First-principles data

At the PBEsol0 level, monoclinic ordered Cd0.8Hg0.2S0.6Te0.4 in Cm, No. 8 shows a computed largest gap near EF of 0.927 eV and a computed E_LUMO − E_HOMO of 0.927 eV. At the M06-SX level, the Y_{Ca} defect in tetragonal CaB2H8 in P42/m, No. 84 (on 1 of 4 sublattice sites) shows a computed largest gap near EF of 5.285 eV, a computed E_LUMO − E_HOMO of 1.147 eV, a net μ_spin per cell of 1 Bohr magnetons and a largest on-site spin moment of 0.560 Bohr magnetons. At the DFT-r2SCAN level, rhombohedral CdZn5S6 in R3, No. 146 shows a computed largest gap near EF of 2.481 eV and a computed E_LUMO − E_HOMO of 2.481 eV. According to HSEsol, the neutral V_{S} defect (site 4 of 4) in triclinic HgZn5S4Se2 in P1, No. 1 (cell size N_atoms = 24) has a computed largest gap near EF of 2.018 eV and a computed E_LUMO − E_HOMO of 2.018 eV. At the DFT-HSE06 level, the S_{O} defect in a sheet of NiO2 (on 1 of 24 sublattice sites) shows a computed largest gap near EF of 2.793 eV and a computed E_LUMO − E_HOMO of 2.793 eV. At the HISS level, the Sb_{Bi} defect (site 2 of 2) in rhombohedral Ge2Bi2Te5 in R3m, No. 160 (on 1 of 8 sublattice sites) shows a computed largest gap near EF of 0.503 eV and a computed E_LUMO − E_HOMO of 0.503 eV. At the DFT-HSE06 level, the Zn_{Hg} defect in trigonal Cd5HgS3Se3 in P3m1, No. 156 (on 1 of 4 sublattice sites) shows a computed largest gap near EF of 1.277 eV and a computed E_LUMO − E_HOMO of 1.277 eV. At the DD-r2SCANH+SOC level, triclinic Ag2Cr2O7 in P-1, No. 2 (remark: doubtful: a label or description may not fit the structure that was computed) shows a computed largest gap near EF of 2.651 eV and a computed E_LUMO − E_HOMO of 2.651 eV. According to DFT-HSE06, the Cd_{In} defect (site 1 of 5) in monoclinic In5Al2NP6 in Cm, No. 8 (with 6.67% cadmium) has a computed largest gap near EF of 1.223 eV and a computed E_LUMO − E_HOMO of 0.000 eV. At the RS-DDH level, monoclinic ordered In0.625Ga0.375Te0.125Se0.875 in Pm, No. 6 shows a computed largest gap near EF of 1.260 eV and a computed E_LUMO − E_HOMO of 1.260 eV. At the DD-r2SCANH level, orthorhombic CaPdO3 in Cmcm, No. 63 shows a computed largest gap near EF of 2.294 eV and a computed E_LUMO − E_HOMO of 2.294 eV. According to r2SCAN+D4, the P_{S} defect (next to 2 Th) in triclinic Cs2ThH2S4 in P-1, No. 2 (on 1 of 16 sublattice sites) has a computed largest gap near EF of 1.593 eV and a computed E_LUMO − E_HOMO of 0.749 eV. When GaAlO3 (alloy, R-3c) is measured, the band gap is 6.45 eV (film, XPS energy-loss onset). According to r2SCAN-L, N substituting for O (site 1 of 9) in GaAlO3 in Cm (1 in 27) has a computed largest gap near EF of 1.825 eV and a computed E_LUMO − E_HOMO of 1.825 eV. Measurements on CuGaSe2 (I-42d) find a band gap of 1.66 eV (bulk sample grown by CVD). At the DD-PBE0 level, chalcopyrite CuGaSe2 in I-42d shows a computed largest gap near EF of 0.880 eV and a computed E_LUMO − E_HOMO of 0.880 eV. In experiments on undoped Cu2ZnGeS4 (I-4), the band gap is 2.25 eV (single crystal, spectroscopic ellipsometry at room temperature). At the DFT-HSE06 level, the In_{Ge} defect in kesterite Cu2ZnGeS4 (on 1 of 4 sublattice sites) shows a computed largest gap near EF of 1.773 eV and a computed E_LUMO − E_HOMO of 0.000 eV. According to DFT-HSE06, the B_{Al} defect (site 2 of 3) in monoclinic ordered In0.25Al0.75P in Pm, No. 6 (on 1 of 12 sublattice sites) has a computed largest gap near EF of 2.108 eV and a computed E_LUMO − E_HOMO of 2.108 eV. According to PBEsol+U, the Ti_{Ba} defect in hexagonal BaNiO3 in P63mc, No. 186 (on 1 of 6 sublattice sites) (remark: doubtful: this method may have relaxed the cell to another structure than the given one) has a computed largest gap near EF of 1.450 eV and a computed E_LUMO − E_HOMO of 0.000 eV. At the TASK level, tetragonal CdZn2SeTe2 in I-4m2, No. 119 shows a computed largest gap near EF of 2.107 eV and a computed E_LUMO − E_HOMO of 2.107 eV. According to HISS, orthorhombic ordered Cs0.25Rb0.25Li0.5Br in Amm2, No. 38 has a computed largest gap near EF of 6.096 eV and a computed E_LUMO − E_HOMO of 6.096 eV. At the DFT-HSE06 level, pyrite-type GeN2 shows a computed largest gap near EF of 4.027 eV and a computed E_LUMO − E_HOMO of 4.027 eV. According to DFT-PBEsol, the Fe_{Si} defect in orthorhombic Ba2SiO4 in Pnma, No. 62 (on 1 of 4 sublattice sites) (remark: doubtful) has a computed largest gap near EF of 0.961 eV. According to MS1, ScInN2 in Pm has a computed largest gap near EF of 1.831 eV and a computed E_LUMO − E_HOMO of 1.831 eV. According to DFT-HSE06, the neutral V_{Cl} defect (site 3 of 4) in rhombohedral Li3CuCl4 in R3m, No. 160 (cell size N_atoms = 32) (remark: doubtful) has a computed largest gap near EF of 1.522 eV. According to DFT-HSE06, Sb substituting for V in ilmenite-type CuVO3 in R-3 (1 in 8) has a computed largest gap near EF of 1.464 eV and a computed E_LUMO − E_HOMO of 1.464 eV. At the DFT-HSE06 level, the neutral V_{Cs} defect in monoclinic CsRbAg2HfSe4 in P2, No. 3 (cell size N_atoms = 36) shows a computed largest gap near EF of 2.588 eV and a computed E_LUMO − E_HOMO of 0.000 eV. At the HSE06+D3(BJ) level, the As_{S} defect (site 5 of 5) in trigonal ordered Hf0.5Zr0.5S1.25Se0.75 in P3m1, No. 156 (on 1 of 15 sublattice sites) shows a computed largest gap near EF of 0.688 eV and a computed E_LUMO − E_HOMO of 0.000 eV. In experiments on SnO2 (Pbcn), the band gap is 3.74 eV (film, optical transmission). According to DFT-HSE06, the Br_{O} defect in scrutinyite-type SnO2 (on 1 of 16 sublattice sites) has a computed largest gap near EF of 1.777 eV and a computed E_LUMO − E_HOMO of 0.000 eV. At the DFT-HSE06 level, the neutral V_{Te} defect (6-fold site) in a sheet of ordered BiSbS1.5Te1.5 (cell size N_atoms = 20) shows a computed largest gap near EF of 0.674 eV and a computed E_LUMO − E_HOMO of 0.217 eV. At the DFT-r2SCAN level, Fe substituting for Ge in ilmenite-type ZnGeO3 in R-3 (1 in 8) shows a computed largest gap near EF of 1.271 eV and a computed E_LUMO − E_HOMO of 0.000 eV. According to DFT-HSE06, Pb substituting for Al (site 3 of 5) in Ga2Al5Sb7 in R3m (6.67% Pb) has a computed largest gap near EF of 0.383 eV, a computed E_LUMO − E_HOMO of 0.000 eV and a largest on-site spin moment of 0.123 Bohr magnetons. At the DFT-HSE06 level, monoclinic In5Ga2P2As5 in Cm, No. 8 shows a computed largest gap near EF of 0.442 eV and a computed E_LUMO − E_HOMO of 0.442 eV. At the r2SCAN+D3(BJ) level, the Si_{P} defect in monoclinic ordered BeSnP0.5As1.5 in C2, No. 5 (on 1 of 6 sublattice sites) shows a computed largest gap near EF of 0.884 eV and a computed E_LUMO − E_HOMO of 0.000 eV.